Calculated properties

[CHGNet 0.3.0 (machine-learned potential)] hcp Ni in P63/mmc, +3% shear strain between [1-100] and [11-20] (remark: without LO-TO splitting): highest zone-center phonon frequency = 283 cm⁻¹
[PET-OMAD-S+D3(BJ) (machine-learned potential)] ordered AlSeCl0.5Br0.5 in #8 (remark: doubtful: it relaxed to a cell whose proportions differ from the given one's by over 8%; without LO-TO splitting): highest zone-center phonon frequency = 472 cm⁻¹
[r²SCAN] Ni4Pt3Co in #123 (remark: without LO-TO splitting): highest zone-center phonon frequency = 246 cm⁻¹
[SevenNet-l3i5 (machine-learned potential)] ordered CdS0.5Se0.25Te0.25 in #121 (remark: without LO-TO splitting): highest zone-center phonon frequency = 246 cm⁻¹
[GGA-PBEsol] HgLi2SiSe2Te2 in #42, +3.6% shear, axes [010] and [100] (remark: without LO-TO splitting): highest zone-center phonon frequency = 401 cm⁻¹
[GGA-PBEsol] cubic MgO2 (remark: without LO-TO splitting): highest zone-center phonon frequency = 904 cm⁻¹
[r²SCAN] ordered Sc0.2In0.8N in #119 (remark: without LO-TO splitting): highest zone-center phonon frequency = 627 cm⁻¹
[GGA-PBEsol] Sc2InN3 in Immm, at 15 GPa (remark: without LO-TO splitting): highest zone-center phonon frequency = 597 cm⁻¹
[r²SCAN] Al2SiS in #122, under uniaxial strain of -1% in the [100] direction (remark: without LO-TO splitting): highest zone-center phonon frequency = 480 cm⁻¹
[PET-OMat-S (machine-learned potential)] Ag5Sr in #216, lattice parameters set to CaAg5 values (remark: without LO-TO splitting): highest zone-center phonon frequency = 226 cm⁻¹
[rev-vdW-DF2] PdNiLaAs2 in #119 (remark: without LO-TO splitting): highest zone-center phonon frequency = 231 cm⁻¹
[GGA-PBEsol] VGaO4 in #82 (remark: without LO-TO splitting): highest zone-center phonon frequency = 984 cm⁻¹
[HISS] AlTiIrNb in #216 (remark: not the ground state; without LO-TO splitting): highest zone-center phonon frequency = 326 cm⁻¹
[EAM (force field)] PdCoZr4 in #123 (remark: without LO-TO splitting): highest zone-center phonon frequency = 208 cm⁻¹
[GGA-PBEsol] CoCd4 in #87 (remark: without LO-TO splitting): highest zone-center phonon frequency = 204 cm⁻¹
[GGA-PBEsol] ordered Sn0.875Si0.125 in #160 (remark: without LO-TO splitting): highest zone-center phonon frequency = 310 cm⁻¹
[GGA-PBEsol] ScRbS2 in #194 (remark: without LO-TO splitting): highest zone-center phonon frequency = 362 cm⁻¹
[PET-MAD-S 1.6 (machine-learned potential)] PbGe3Si in #44, under uniaxial strain of -1.5% in the [010] direction (remark: without LO-TO splitting): highest zone-center phonon frequency = 429 cm⁻¹
[r²SCAN] ScHOSe in P21/m (remark: without LO-TO splitting): highest zone-center phonon frequency = 3609 cm⁻¹
[MACE-MPA-0 (machine-learned potential)] Ni3C in #167, under uniaxial strain of -1% in the [11-20] direction (remark: without LO-TO splitting): highest zone-center phonon frequency = 618 cm⁻¹
[GFN1-xTB (tight binding)] CoSi in Pnma, +2.4% biaxial strain in the (001) plane, other dimensions held (remark: doubtful: it relaxed to a cell whose proportions differ from the given one's by over 8%; without LO-TO splitting): highest zone-center phonon frequency = 369 cm⁻¹ [experimental value: unstrained CoSi (B20 cubic, P213): highest zone-centre phonon 423.4 cm⁻¹ (single crystal, 40 K, inelastic neutron scattering)]
[MACE-MPA-0 (machine-learned potential)] AlB2-type CrB2 in #191, ε_biax = +1.5% in the (11-20) plane (remark: without LO-TO splitting): highest zone-center phonon frequency = 908 cm⁻¹
[HSE] BiTi2Sc2Sb in #107 (remark: without LO-TO splitting): highest zone-center phonon frequency = 263 cm⁻¹
[HSE] MnGe in #198 (remark: doubtful; without LO-TO splitting): highest zone-center phonon frequency = 212 cm⁻¹
[HSE] GaAuBe2Se4 in #121 (remark: without LO-TO splitting): highest zone-center phonon frequency = 490 cm⁻¹
[r²SCAN] Al2BP3 in P3m1, at 1.5 GPa (remark: without LO-TO splitting): highest zone-center phonon frequency = 719 cm⁻¹
[GGA-PBEsol] TiHfAu in P4/nmm (remark: without LO-TO splitting): highest zone-center phonon frequency = 234 cm⁻¹
[r²SCAN] HgBe3Te4 in #215, ε_biax = +1.5% in the (110) plane (remark: without LO-TO splitting): highest zone-center phonon frequency = 460 cm⁻¹
[PET-OMat-S (machine-learned potential)] HgCd2S2Te in #44, ε_biax = +1.5% in the (010) plane (remark: without LO-TO splitting): highest zone-center phonon frequency = 248 cm⁻¹
[SevenNet-l3i5 (machine-learned potential)] Al3Ga4P3Sb4 in #160, +2.25% shear, axes [0001] and [1-100] (remark: without LO-TO splitting): highest zone-center phonon frequency = 391 cm⁻¹
[r²SCAN] GaAl4N5 in Imm2, +0.5% uniaxial strain along [100] (remark: without LO-TO splitting): highest zone-center phonon frequency = 803 cm⁻¹
[r²SCAN] WRuCoNi in Pmmm (remark: without LO-TO splitting): highest zone-center phonon frequency = 268 cm⁻¹